Computed values

| compound | symmetry | case | method | volume per atom [Å3/atom] | experiment |
|---|---|---|---|---|---|
| C | Fd-3m, No. 227 | (001) plane strained biaxially by +2% | r²SCAN | 5.9 | unstrained C (Fd-3m): volume = 5.67 Å³/atom (diffraction) |